First-principles data

We ran DFT-PBEsol on tetragonal Mg7La (P4/mmm) and found that its energy of formation is -0.03 eV per atom.

We ran DFT-PBEsol on tetragonal ordered Ge0.5Si2.5N4 (I-4) (remark: doubtful: it includes the strain energy of another functional's geometry) and found that its energy of formation is -1.00 eV per atom.

We ran DFT-PBE on wurtzite ZnTe and found that its energy of formation is -0.46 eV per atom. When ZnTe (F-43m) is measured, the formation enthalpy is -119 kJ/mol, or -0.618 eV per atom (at 298 K).

We ran SevenNet-0 (machine-learned potential) on Mg3ZnS4 (Pm-3m) and found that its energy of formation is -1.19 eV per atom.

When trigonal CaH12O6Br2 (P321) is calculated with SevenNet-l3i5 (machine-learned potential), the energy of formation is -1.19 eV per atom. In the lab, CaH12O6Br2 (P321) shows a formation enthalpy of -1.235 eV/atom (trigonal).

When cubic perovskite BaRuO3 (Pm-3m) is calculated with DFT-PBEsol, the energy of formation is -1.85 eV per atom.

We ran DFT-PBEsol on monoclinic ZnGeSi2O7 (C2) and found that its energy of formation is -2.25 eV per atom.

When cubic SrTiO3 (Pm-3m) is calculated with DFT-PBE, the energy of formation is -3.12 eV per atom. When it is measured, the formation enthalpy is -1680.7 kJ/mol (298 K).

We ran PBE+D3(BJ) on rhombohedral Ba2C (R-3m) and found that its energy of formation is 0.50 eV per atom.

When tetragonal ordered In0.5Ga1.5BP3 (P-4m2) is calculated with DFT-PBE (remark: doubtful: it includes the strain energy of another functional's geometry), the energy of formation is -0.17 eV per atom.

We ran DFT-PBE on NiFe (P-6m2) (remark: doubtful: it includes the strain energy of another functional's geometry) and found that its energy of formation is 0.03 eV per atom.

When orthorhombic BiGaS2Te (Imm2) is calculated with DFT (LDA) (remark: doubtful: it includes the strain energy of another functional's geometry), the energy of formation is -0.26 eV per atom.